orthorhombic platinum silicide(010) surface [Pnma] (5.4 Å slab) was studied in r²SCAN, where its density of electronic states g(E) within roughly 0.4 eV on either side of the Fermi level equals 0.393 states/eV per atom.
Within BLYP, an Al_Co center (site 7 of 7) in trigonal Rh₂Co₇Ag₃ [P3m1] (x_Al = 14.3%) is found to have a density of electronic states g(E) within roughly 0.4 eV on either side of the Fermi level of 0.947 states/eV per atom, a spin polarization near the Fermi level of -50.75 %, a net spin magnetization integrated over the cell of 10.99 μB and a maximum local spin moment of 1.780 μB.
A Cl_Br center in cubic La₃GaBr₃ [Pm3̄m] (site fraction 1/12) was studied in r²SCAN, where its density of electronic states g(E) within roughly 0.4 eV on either side of the Fermi level equals 0.327 states/eV per atom.
A neutral O vacancy (next to 2 Zr) in ZrNbO4 [P-4m2] (24-atom cell) was studied in LDA (remark: doubtful), where its density of electronic states g(E) within roughly 0.4 eV on either side of the Fermi level equals 0.465 states/eV per atom.
Within GGA-PBE, a neutral N-on-As antisite in Ga3AlN3As [P3m1] (32-atom cell) is found to have a density of electronic states g(E) within roughly 0.4 eV on either side of the Fermi level of 0.095 states/eV per atom.
Within r2SCAN+rVV10, a Zn_Pt center (site 1 of 2) in orthorhombic Fe₃Pt₄Ni₅ [Pmmm] (x_Zn = 25%) is found to have a density of electronic states g(E) within roughly 0.4 eV on either side of the Fermi level of 0.611 states/eV per atom, a spin polarization near the Fermi level of -53.48 %, a net spin magnetization integrated over the cell of 14.46 μB and a maximum local spin moment of 3.383 μB.
Within r²SCAN, a Vac_In[0] center in cubic LaIn₃ [Pm3̄m] (32-atom supercell) is found to have a density of electronic states g(E) within roughly 0.4 eV on either side of the Fermi level of 0.474 states/eV per atom.
Within PW91, trigonal ordered PtPdTe₃.₅S₀.₅ [P3m1] (long dopant–dopant distance) is found to have a density of electronic states g(E) within roughly 0.4 eV on either side of the Fermi level of 0.434 states/eV per atom.
Within LDA, trigonal Ti₂MnFe₉N₃ [P3̄m1] is found to have a density of electronic states g(E) within roughly 0.4 eV on either side of the Fermi level of 1.002 states/eV per atom, a spin polarization near the Fermi level of 25.00 % and a maximum local spin moment of 3.519 μB.
Within GGA-PBEsol, Mn2AlB2 MAB phase [Cmmm] is found to have a density of electronic states g(E) within roughly 0.4 eV on either side of the Fermi level of 0.579 states/eV per atom, a spin polarization near the Fermi level of 16.25 % and a maximum local spin moment of 0.346 μB. Measurements on Mn2AlB2 (Cmmm) find an ordered moment of 0.71 μB (for Mn, 1.6 K, neutron powder diffraction).
hP12-WB2 [P63/mmc] was studied in RPBE, where its density of electronic states g(E) within roughly 0.4 eV on either side of the Fermi level equals 0.274 states/eV per atom.
trigonal HfWS₂Se₂ [P3m1] was studied in optB88-vdW, where its density of electronic states g(E) within roughly 0.4 eV on either side of the Fermi level equals 0.192 states/eV per atom.